Computed values

Within r2SCAN, Li4O7P2 (space group P-1) is found to have a mean atomic volume of 10.9 Å3/atom. Experimentally, Li4O7P2 (P21/c) has a volume of 10.96 Å³/atom (diffraction).

the (010) AsCuGa2Se2 surface (space group Cm) (slab: large) was studied in r2SCAN, where its Ead of O using r²SCAN equals 1.191 eV, its ΔE_OOH* (r2SCAN) equals 3.45 eV and its atomic oxygen adsorption energy minus OOH adsorption energy from the r²SCAN meta-GGA equals -2.26 eV.

ORbSe2Ti2 (space group P4/mmm) was studied in r2SCAN, where its calculated density equals 4.61 g/cm^3, its energy relative to competing phases equals -47 meV atom⁻¹, its cohesive energy equals 4.95 eV per atom and its D(EF) equals 0.22 per eV per atom.

Within r2SCAN+rVV10, BiLa6S4 (space group Cmcm) is found to have a maximum local magnetic moment of 0.10 Bohr magnetons, a μ_0M_s of 0.00 T, a magnitude of the spin polarisation P at the Fermi energy of 0.00 % and an energy of the lowest non-ferromagnetic order relative to the ferromagnetic state of -11 meV per magnetic atom.